PBE run on trigonal Te [P3221] finished: c33 = 63.10 GPa, c44 = 29.26 GPa, Poisson's ratio (Hill) = 0.213, polycrystalline longitudinal sound velocity = 2.585 km s⁻¹, shear sound speed (polycrystalline) = 1.561 km s⁻¹, θD from elastic constants = 157.0 K; vs measured: C33 = 72.2 GPa (single crystal, 295 K, sound velocity), C44 = 31.2 GPa (trigonal, single crystal), Poisson's ratio = 0.33 (hexagonal), longitudinal speed of sound = 2610 m/s (hexagonal, 293 K), transverse speed of sound = 1.41 km/s (polycrystal, 98% dense, ultrasonic pulse-echo), Debye temperature = 152 K (calorimetric, limit T to 0 K)
PBEsol run on NbMo3N4 [P-6m2] finished: c33 = 782.2 GPa, c44 = 252.1 GPa
LDA run on Mg [R-3m] finished: c33 = 77.20 GPa, c44 = 21.20 GPa, Poisson's ratio (Hill) = 0.273, polycrystalline longitudinal sound velocity = 6.230 km s⁻¹, shear sound speed (polycrystalline) = 3.483 km s⁻¹, θD from elastic constants = 414.7 K; vs measured: Mg (P63/mmc): Poisson's ratio = 0.291 (293 K, isotropic aggregate), longitudinal speed of sound = 5.74 km/s (ultrasonic), transverse speed of sound = 3163 m/s (293 K); Mg (phase not stated): Debye temperature = 400 K (mostly from low-temperature calorimetry)
GFN1-xTB (tight binding) run on Se4WZr [P-6m2] finished: c33 = 71.81 GPa, c44 = 5.87 GPa, Poisson's ratio (Hill) = 0.325
PBEsol run on O4SiW [I-4m2] finished: c33 = 366.3 GPa, c44 = 78.69 GPa, Poisson's ratio (Hill) = 0.336, polycrystalline longitudinal sound velocity = 6.883 km s⁻¹, shear sound speed (polycrystalline) = 3.425 km s⁻¹, θD from elastic constants = 518.6 K
PBE run on wurtzite CdSe [P63mc] finished: c33 = 74.94 GPa, c44 = 12.86 GPa, Poisson's ratio (Hill) = 0.352, polycrystalline longitudinal sound velocity = 3.486 km s⁻¹, shear sound speed (polycrystalline) = 1.666 km s⁻¹, θD from elastic constants = 180.4 K; vs measured: C33 = 84.5 GPa (wurtzite), C44 = 13.15 GPa (single crystal, 300 K), Poisson's ratio = 0.37, longitudinal speed of sound = 3.63 km/s, transverse speed of sound = 1.54 km/s (300 K), Debye temperature = 181 K
r²SCAN run on beta-germanium(IV) nitride [P6_3/m] finished: c33 = 436.0 GPa, c44 = 72.53 GPa, Poisson's ratio (Hill) = 0.307, Vickers hardness (empirical model) = 13.30 GPa, polycrystalline longitudinal sound velocity = 7.748 km s⁻¹, shear sound speed (polycrystalline) = 4.088 km s⁻¹; vs measured: Ge3N4 (Fd-3m): Vickers hardness = 25 GPa (load 5 N)
AM05 run on SnFCl [P4/nmm] finished: c33 = 61.71 GPa, c44 = 17.98 GPa, Poisson's ratio (Hill) = 0.332, polycrystalline longitudinal sound velocity = 4.062 km s⁻¹, shear sound speed (polycrystalline) = 2.035 km s⁻¹, θD from elastic constants = 252.7 K
PBE run on Cd3MgO6Zn2 [P3m1] finished: c33 = 168.2 GPa, c44 = 20.65 GPa
rev-vdW-DF2 run on MoNbSSe3 [P3m1] finished: c33 = 53.44 GPa, c44 = 9.73 GPa
r²SCAN run on GaB2As2Sb [P3m1] finished: c33 = 236.2 GPa, c44 = 68.22 GPa, Poisson's ratio (Hill) = 0.192, Vickers hardness (empirical model) = 11.36 GPa, polycrystalline longitudinal sound velocity = 5.982 km s⁻¹, shear sound speed (polycrystalline) = 3.692 km s⁻¹
PBE+D3 run on InGaS2 [R3m] finished: c33 = 37.58 GPa, c44 = 12.99 GPa, Poisson's ratio (Hill) = 0.236
PBEsol run on Ru2Sn2Th [I4/mmm] finished: c33 = 218.8 GPa, c44 = 39.08 GPa, Poisson's ratio (Hill) = 0.404
PBE run on GaGeHSr [P3m1] finished: c33 = 60.55 GPa, c44 = 33.23 GPa, Poisson's ratio (Hill) = 0.183, polycrystalline longitudinal sound velocity = 4.400 km s⁻¹, shear sound speed (polycrystalline) = 2.740 km s⁻¹, θD from elastic constants = 330.9 K
PBE run on AlInO3 [R3c] finished: c33 = 239.5 GPa, c44 = 84.00 GPa
PBEsol run on ordered ZnS0.5Te0.5 [R3m] finished: c33 = 115.3 GPa, c44 = 23.20 GPa, Poisson's ratio (Hill) = 0.302, polycrystalline longitudinal sound velocity = 4.324 km s⁻¹, shear sound speed (polycrystalline) = 2.301 km s⁻¹, θD from elastic constants = 267.4 K
PBEsol run on wurtzite zinc(II) oxide [P6_3mc] finished: c33 = 213.8 GPa, c44 = 36.26 GPa, Poisson's ratio (Hill) = 0.372, polycrystalline longitudinal sound velocity = 5.927 km s⁻¹, shear sound speed (polycrystalline) = 2.673 km s⁻¹, θD from elastic constants = 393.5 K; vs measured: C33 = 210.9 GPa (single crystal, 300 K), C44 = 42.47 GPa, Poisson's ratio = 0.353 (wurtzite, single crystal, average computed from measured stiffnesses), longitudinal speed of sound = 6350 m/s, transverse speed of sound = 2.95 km/s (zincite), Debye temperature = 416 K (wurtzite, extrapolated to 0 K)
PBEsol run on ClF3Sr2 [R3m] finished: c33 = 63.11 GPa, c44 = 12.68 GPa, Poisson's ratio (Hill) = 0.314, polycrystalline longitudinal sound velocity = 4.281 km s⁻¹, shear sound speed (polycrystalline) = 2.231 km s⁻¹, θD from elastic constants = 275.8 K
PBE run on CdMg [P-6m2] finished: c33 = 81.94 GPa, c44 = 16.71 GPa, Poisson's ratio (Hill) = 0.343, polycrystalline longitudinal sound velocity = 3.459 km s⁻¹, shear sound speed (polycrystalline) = 1.689 km s⁻¹, θD from elastic constants = 201.2 K
rev-vdW-DF2 run on tungsten diselenide [R3m], in the WS2 lattice finished: c33 = 152.6 GPa, c44 = 48.63 GPa, Poisson's ratio (Hill) = 0.245
LDA run on PbSe2Zn [R-3m] finished: c33 = 109.9 GPa, c44 = 34.34 GPa, Poisson's ratio (Hill) = 0.330, polycrystalline longitudinal sound velocity = 3.673 km s⁻¹, shear sound speed (polycrystalline) = 1.850 km s⁻¹, θD from elastic constants = 219.7 K
PBE run on ordered AlP0.5As0.5 [P-4m2] finished: c33 = 114.1 GPa, c44 = 55.62 GPa, Poisson's ratio (Hill) = 0.257, Vickers hardness (empirical model) = 6.550 GPa, polycrystalline longitudinal sound velocity = 6.654 km s⁻¹, shear sound speed (polycrystalline) = 3.805 km s⁻¹
LDA run on scandium orthophosphate [I-4] finished: c33 = 111.5 GPa, c44 = 22.28 GPa, Poisson's ratio (Hill) = 0.421, polycrystalline longitudinal sound velocity = 8.078 km s⁻¹, shear sound speed (polycrystalline) = 2.978 km s⁻¹, θD from elastic constants = 363.8 K
AM05 run on wurtzite cadmium telluride finished: c33 = 60.62 GPa, c44 = 10.27 GPa, Poisson's ratio (Hill) = 0.344, polycrystalline longitudinal sound velocity = 3.054 km s⁻¹, shear sound speed (polycrystalline) = 1.488 km s⁻¹, θD from elastic constants = 151.9 K; vs measured: CdTe (zincblende, F-43m): Poisson's ratio = 0.41, longitudinal speed of sound = 3.4 km/s (300 K), transverse speed of sound = 1.7 km/s (300 K), Debye temperature = 160 K (calorimetric, low-temperature limit)